With GFN1-xTB (tight binding), we obtain for ordered Ta0.5Nb0.5WS4 (Cmmm) ([001], [100] shear strain component = +1.5%) a density of states within about 0.4 eV of the Fermi level of 0.643 states/eV per atom, an energy relative to the unstrained cell of 0.938 meV/atom and a shear stress of 1.060 GPa.

With DFT-PBE, we obtain for Y2CoGa8 (P4/mmm) (-2% uniaxial strain along [001]) a density of states within about 0.4 eV of the Fermi level of 0.366 states/eV per atom, an energy relative to the unstrained cell of 2.845 meV/atom and a uniaxial stress, positive in tension of -2.482 GPa.

With PBE+D3(BJ), we obtain for ReMo3S5Se3 (P3m1) (under biaxial strain of +0.8% in the (0001) plane) a density of states within about 0.4 eV of the Fermi level of 0.244 states/eV per atom, a spin polarisation near the Fermi level of 17.21 %, a largest spin moment on one atom of 0.403 μB, an energy relative to the unstrained cell of 1.249 meV/atom and a mean in-plane stress, positive in tension of 1.599 GPa.

With optB86b-vdW, we obtain for VWS4 (P-3m1) a density of states within about 0.4 eV of the Fermi level of 0.302 states/eV per atom, a spin polarisation near the Fermi level of -14.51 % and a largest spin moment on one atom of 0.648 μB.

Calculations on W2TiReS8 (P3m1) (+2% uniaxial strain along [11-20]) with PBE+D3(BJ) (remark: doubtful) yield a density of states within about 0.4 eV of the Fermi level of 0.290 states/eV per atom and a spin polarisation near the Fermi level of 11.73 %.

With DFT-PBEsol, we obtain for a two-dimensional (2D) nanosheet of NiO (nickel monoxide) (lattice parameters set to CuO values) a density of states within about 0.4 eV of the Fermi level of 0.901 states/eV per atom, a spin polarisation near the Fermi level of -47.81 % and a largest spin moment on one atom of 0.913 μB.

Calculations on SnSi11 (C222) (under biaxial strain of -1.5% in the (001) plane) with DFT-PBEsol yield a density of states within about 0.4 eV of the Fermi level of 0.364 states/eV per atom and a mean in-plane stress, positive in tension of -3.302 GPa.

Calculations on Hf3Zr3AlPb (R-3) with LAK yield a density of states within about 0.4 eV of the Fermi level of 1.028 states/eV per atom.

Calculations on Ni3Pd3Na2Ge4 (P6/mmm) (ε_[0001] = -0.5%, uniaxial) with DFT-PBE yield a density of states within about 0.4 eV of the Fermi level of 0.381 states/eV per atom, an energy relative to the unstrained cell of 0.153 meV/atom and a uniaxial stress, positive in tension of -0.678 GPa.

Calculations on In2Pt3 (P6_3/mmc) with revPBE (remark: doubtful) yield a density of states within about 0.4 eV of the Fermi level of 0.206 states/eV per atom.

Calculations on Al6V3Hf3C10 (P-3m1) (under biaxial strain of -1.5% in the (0001) plane) with DFT-PBE yield a density of states within about 0.4 eV of the Fermi level of 0.228 states/eV per atom.

With DFT-r2SCAN, we obtain for TiHf2WS5Se3 (Pm) a density of states within about 0.4 eV of the Fermi level of 0.329 states/eV per atom.

With DFT-PBE, we obtain for TiTaN2 (P-6) (+1.5% (0001) biaxial strain, out-of-plane dimension fixed) a density of states within about 0.4 eV of the Fermi level of 0.373 states/eV per atom.

Calculations on NbTa2CN2 (Cm) (Cm ordering, 56% unlike pairs) with DFT-PBE yield a density of states within about 0.4 eV of the Fermi level of 0.235 states/eV per atom and an energy relative to the Pm order of -1.687 meV/atom.

With DFT-PBEsol, we obtain for Fe6ZrGe6 (P6/mmm) (+2.4% (11-20) biaxial strain, out-of-plane dimension fixed) a density of states within about 0.4 eV of the Fermi level of 0.925 states/eV per atom, a spin polarisation near the Fermi level of -25.30 %, a largest spin moment on one atom of 1.802 μB, an energy relative to the unstrained cell of 16.38 meV/atom and a mean in-plane stress, positive in tension of 7.003 GPa. In experiments on unstrained Fe6ZrGe6 (P6/mmm), the ordered moment is 1.96 μB (for Fe, 2 K, powder neutron diffraction).

Calculations on AlNbHfC (P6_3mc) with DFT-PBE yield a density of states within about 0.4 eV of the Fermi level of 0.322 states/eV per atom.

Calculations on FeZnO2 (Pmmm) with DFT-PBE yield a density of states within about 0.4 eV of the Fermi level of 0.609 states/eV per atom and a largest spin moment on one atom of 3.472 μB.

Calculations on VLiH4 (I4_1md) with DFT-PBE (remark: not the ground state) yield a density of states within about 0.4 eV of the Fermi level of 0.343 states/eV per atom, a spin polarisation near the Fermi level of 92.78 % and a largest spin moment on one atom of 1.701 μB.

Calculations on Hf3Nb3Al6C10 (P-3m1) with DFT-PBEsol yield a density of states within about 0.4 eV of the Fermi level of 0.202 states/eV per atom.

Calculations on NbZrSi2 (Pmc2_1) with TPSS yield a density of states within about 0.4 eV of the Fermi level of 0.460 states/eV per atom.

With WC, we obtain for Ta3NbC2 (Cm) a density of states within about 0.4 eV of the Fermi level of 0.332 states/eV per atom.

With DFT-r2SCAN, we obtain for AuPd (Imma) (remark: doubtful) a density of states within about 0.4 eV of the Fermi level of 0.618 states/eV per atom.

With WC, we obtain for Ni6PtCo3Fe2 (Pm) a density of states within about 0.4 eV of the Fermi level of 1.027 states/eV per atom, a spin polarisation near the Fermi level of -55.72 % and a largest spin moment on one atom of 2.764 μB.

With r²SCAN+SOC, we obtain for Sn4Cu3Au4Pd (C2/m) a density of states within about 0.4 eV of the Fermi level of 0.318 states/eV per atom.